HSE06 hybrid DFT predicts that Ge2S3Se (space group Pm) (+2% biaxial strain in the (100) plane) has a calculated electronic band gap of 0.92 eV.
r2SCAN-L gives Ge2Si (space group Imma) (remark: doubtful: it includes the strain energy of another functional's geometry) a heat of formation of 0.01 eV per atom.
r2SCAN meta-GGA gives Cu2Mg2Ba (space group I4/mmm) (-1.5% uniaxial strain along [001]) a softest optical mode frequency at q = 0 (negative if unstable) of 93.40 cm^-1.
r2SCAN+D3(BJ) gives 4H-stannic sulfide a softest optical mode frequency at q = 0 (negative if unstable) of 26.57 cm^-1, a mean phonon thermal conductivity κ_ph at a temperature of 300 K of 10.80 W/mK, a lattice thermal conductivity perpendicular to the c axis at room temperature of 15.23 W/mK, a phonon thermal conductivity along the c-axis at room temperature of 1.923 W/mK and a directionally averaged lattice thermal conductivity at room temperature without isotope scattering of 11.04 W/mK. In the lab, SnS2 (P-3m1) shows a thermal conductivity of 3.45 W/(m K) (nanostructure, 16 nm, in the basal plane, 295 K, microfabricated thermoelectric measurement platform).